First-principles data

r2SCAN+rVV10 gives BiScTe3 in R3m a lowest optical vibration of 41 cm⁻¹ and a highest vibration at Γ, with the longitudinal shift of 243 cm⁻¹.

G₀W₀@r2SCAN, before the exciton predicts that Tl6Si2O7 in P-3 has a calculated band gap by G0W0, before the exciton of 2.94 eV.

r²SCAN predicts that CoGa$_{4}$ in R$\bar{3}$m has a density of 6.78 g/cm³, an energy above competing phases of 82 meV/atom, a cohesive energy of 3.28 eV/atom and a states at Fermi level of 0.34 per eV per atom.

HSE06 predicts that gamma-Ni$_{2}$SiO$_{4}$ has a bulk modulus in HSE06 of 223 GPa, a shear modulus in HSE06 of 109 GPa and a Young's modulus in HSE06 of 282 GPa. As measured, Ni2SiO4 (Fd-3m) has a bulk modulus of 223 GPa (powder X-ray diffraction under hydrostatic pressure) and a shear modulus of 106 GPa (spinel, single crystal, 298 K).

r²SCAN predicts that Nb9O21(AsO4) in I-4 has a formation energy of -2.7 eV per atom.

HSE06 predicts that KNb$_{3}$O$_{8}$ in P2$_{1}$/c has a formation energy of -2.7 eV per atom.

r²SCAN predicts that the (001) surface of BaCu3As2 in C2/m has a work function of 1.9 eV.

r²SCAN gives the L10 TiGa (110) surface a surface energy of 1.6 J/m².

r2SCAN with independent particles and HSE06's gap, where absorption reaches 1 per μm gives Sr$_{2}$ZnGe$_{2}$O$_{7}$ in P$\bar{4}$2$_{1}$m (remark: by direct transitions alone, 0.05 eV above the indirect gap) a photon energy at which absorption reaches 1 per μm of 5.09 eV.

r²SCAN predicts that Pd$_{2}$Au$_{7}$ in P$\bar{3}$1m has a volume of 17 Å³ per atom.

optB86b-vdW gives BaSbSe$_{2}$F in P4/nmm a formation energy of -1.8 eV per atom.

r2SCAN+rVV10 gives the Ga$_{2}$AlN$_{3}$ (010) surface in Imm2 an ionization potential of 6.1 eV.

r²SCAN gives HfSiO$_{4}$ in I4$_{1}$/amd a volume of 11 Å³ per atom. Experimentally, HfSiO4 (I41/amd) has a volume of 10.73 Å³/atom (diffraction).

r²SCAN predicts that the (10-10) surface of Ta2AlC MAX phase in P63/mmc has a work function of 4.0 eV.

DD-r2SCANH predicts that CaSc$_{2}$O$_{4}$ in Pnma has a calculated band gap of 6.2 eV.

r²SCAN gives the FeGa (101) surface in P4/mmm a surface energy of 1.2 J/m².

r2SCAN+rVV10 predicts that CaB2O4 in Pbcn has a calculated band gap of 6.0 eV.

r²SCAN predicts that the Ba$_{4}$Ti$_{3}$O$_{10}$ (010) surface in Fmm2 has an ionization potential of 3.3 eV.

Meep, on r2SCAN gives BaSrMo2O6 in P4/mmm a wire-grid extinction ratio at 365 nm of 0.7 dB and a wire-grid transmittance at 365 nm of 93 %.

linear response in r2SCAN gives C40 NbSi2 in P6222 an electron-phonon coupling λ of 0.36.

r2SCAN0 predicts that rhombohedral BiAlO3 in R3c has a calculated least direct gap of 5.30 eV, a density of 8.58 g/cm³ and an energy above competing phases of 62 meV/atom. When it is measured, the density is 8.201 g/cm³ (perovskite, from unit-cell volume).

r²SCAN predicts that BiCuSe in Pmn2$_{1}$ has a net magnetic moment of 0.0 μB per atom.

perturbation theory (r2SCAN) gives CdSiP2 in I-42d an electronic permittivity, as AMSET was given it of 9.6.

r²SCAN predicts that SrGa$_{2}$As$_{2}$O$_{7}$ in R32 has a bulk modulus of 68 GPa.